Calculated properties

formula, symmetry, case, experiment, functional, result
ScBN2, "P-6m2, No. 187", -, -, LDA, cell volume per atom 10 Å3/atom
ZnLiP, "F-43m, No. 216", -, volume 16.08 Å³/atom (diffraction), MACE-MPA-0 (machine-learned potential), cell volume per atom 16 Å3/atom
trigonal Se, P3221, -0.8% biaxial strain in the (10-10) plane, -, PBE+D3(BJ), ΔE vs. the undeformed cell 0.855 meV per atom; mean in-plane stress (negative in compression) -0.544 GPa
half-Heusler BiCoZr, -, -1.5% [001] uniaxial strain, -, PBE, lowest optical phonon frequency at Γ (imaginary shown as negative) 169.3 cm-1